LaBC (I4mm, no. 107), substitutional calcium impurity at the lanthanum site, 1 out of 8 / DFT (r2SCAN) / substitutional energy 1.6 eV
HfVO₄ (010) surface (Pc, no. 7), 9.9 Å slab / PW91 / CBM depth below vacuum 4.4 eV
2H-molybdenum disulfide, substitutional iron impurity at the molybdenum site, biaxial ε_∥ = +0.75% on (0001), doping level 1/8 / PBE+D3(BJ) / lattice parameter along the a axis 3.173 Å / lattice constant c 11.99 Å / ⟨d⟩ from the doped site to its 6 NNs 2.331 Å / volumetric strain based on volume per atom -0.543 %
SnGeSTe (Cm), (010) surface, 4.2 Å film / WC / valence band maximum below the vacuum level 4.8 eV
lithium zinc nitride (110) surface (F4̄3m, no. 216), 10.3 Å slab / PBE+D3(BJ) / theoretical E_g (direct) 0.653 eV [experimental value: bulk LiZnN (F-43m): band gap = 1.98 eV (photoacoustic spectroscopy)]
InAlPSb (P3m1) / PET-OMat-S (machine-learned potential) (remark: without LO-TO splitting) / highest phonon wavenumber at q = 0 (without LO–TO splitting) 325 cm-1
ordered AlP₀.₂As₀.₈ (Cm, no. 8) / DFT (PBE) (remark: doubtful: it includes the strain energy of another functional's geometry) / ΔH_f -0.5 eV per atom
3R-tungsten disulfide (R3m, no. 160), 2D form, N = 3 layers / PBE+D3(BJ) / m_h* (harmonic average over directions) 0.694 m₀
VCoSi (F-43m), (110) surface, 15.3 Å film / DFT (PBE) / theoretical VBM–CBM gap 0.0 eV
Ge₅Si₉ (R3m, no. 160) / GFN1-xTB (tight binding) / theoretical largest eigenvalue gap in the neighborhood of the Fermi level 0.229 eV / theoretical energy separation between the highest filled and lowest empty states 0.229 eV
gallium phosphide / DFT (PBE) / lattice parameter along the a axis 5.504 Å [experimental value: a = 5.45 Å (zincblende, table headed low temperature)]
Ga2AsSb (Pmc21), (010) surface, 7.3 Å film / DFT (PBE) / CBM depth below vacuum 4.1 eV
SrAlSi (P6̄m2, no. 187), neutral strontium-site vacancy, 24-atom supercell, referenced to the pure elements / DFT (PBEsol) / formation energy 2.9 eV
ordered Sc₀.₈Al₀.₂N (110) surface (I4/mmm, no. 139), 6.6 Å slab / DFT (PBEsol) / CBM depth below vacuum 3.2 eV
W4Mo (Fmmm), (010) surface, 4.5 Å film / DFT (PBE) / E_vac − E_F 4.6 eV
Ag₂GeWSe₆ (R3, no. 146), neutral silver-site vacancy (site 2 of 2), 30-atom supercell, referenced to the pure elements / DFT (PBE) (remark: doubtful: it includes the strain energy of another functional's geometry) / formation energy 0.3 eV
antifluorite diberyllium boride (111) surface, 15.8 Å slab / DFT (PBE) / average DOS within approximately ±0.2 eV of the Fermi level 0.321 states/eV per atom
HfSTe, 2D form, biaxial strain ε_∥ = +2.4% / DFT (PBEsol) / valence band maximum below the vacuum level 4.7 eV
chromium tantalate (Cmmm, no. 65) / DFT (PBE) / B_0 215 GPa [experimental value: CrTaO4 (alloy, P42/mnm): bulk modulus = 181 GPa]
Al6As5P (Cm) / PET-OMat-S (machine-learned potential) / ΔH_f -0.5 eV per atom
CsRbIn2Te4 (C2) / DFT (PBE) / theoretical largest eigenvalue gap in the neighborhood of the Fermi level 1.514 eV / theoretical energy separation between the highest filled and lowest empty states 1.514 eV
AuCuSn₂ (112̄0) surface (P3̄m1, no. 164), 6.3 Å slab / DFT (PBE) / E_vac − E_F 4.3 eV
Al₃AsSb₂ (P3m1, no. 156) / DFT (PBEsol) / ΔH_f -0.2 eV per atom
Ge₃Si₃P₄As₂ (Cm, no. 8), 2D form, N = 2 layers / r2SCAN+D3(BJ) (remark: doubtful) / valence band maximum below the vacuum level 5.2 eV